- Fe₄CaBaO₇ (space group No. 9): DFT-r2SCAN net spin moment 0.00 μ_B/atom
- EuMg2Bi2 (space group P-3m1), +2.4% biaxial strain in the (0001) plane: DFT-PBEsol net spin moment 1.40 μ_B/atom [expt.: unstrained EuMg2Bi2 (trigonal CaAl2Si2-type, P-3m1): saturation moment per atom = 1.36 μB (single crystal, 2 K, SQUID magnetometry)]
- Fe₂AsCl, ultrathin sheet: DFT-PBEsol net spin moment 1.19 μ_B/atom
- Sc₂YTiO₆ (space group No. 155), P = 5 GPa: DFT-PBE net spin moment 0.10 μ_B/atom
- Al₄MnO₇ (space group No. 15): PBE+U net spin moment 0.00 μ_B/atom
- Mn₆SiSnC₂ (space group No. 123): DFT (LDA) net spin moment 0.54 μ_B/atom
- Cu₃MgO₄ (space group No. 215), P = 12 GPa: DFT-PBE (remark: doubtful) net spin moment 0.30 μ_B/atom
- Ni₂Cs₂As₂O₇ (space group No. 44): PBE+U net spin moment 0.00 μ_B/atom
- HgVLu (space group No. 107): DFT-PBE (remark: not the ground state) net spin moment 1.14 μ_B/atom
- FeMgO₃ (space group No. 148): BLYP net spin moment 0.40 μ_B/atom
- AlCoIrTi (space group No. 47): DFT-PBEsol net spin moment 0.21 μ_B/atom
- Pt₃Fe₃ScP₄ (space group No. 38), AFM stacking of FM (001) layers: DFT-PBE net spin moment 0.00 μ_B/atom
- MnMg2In (space group Fm-3m): PW91 net spin moment 0.95 μ_B/atom
- VSnS4 (space group P3m1), -2.25% biaxial strain in the (0001) plane: DFT-HSE06 net spin moment 0.17 μ_B/atom
- GeCrTe₃, ultrathin sheet, +1.6% in-plane biaxial strain: DFT (LDA) net spin moment 0.60 μ_B/atom
- Ti₂SnMnO₆ (space group No. 146), in the MnCoTi₂O₆ lattice: DFT (LDA) net spin moment 0.50 μ_B/atom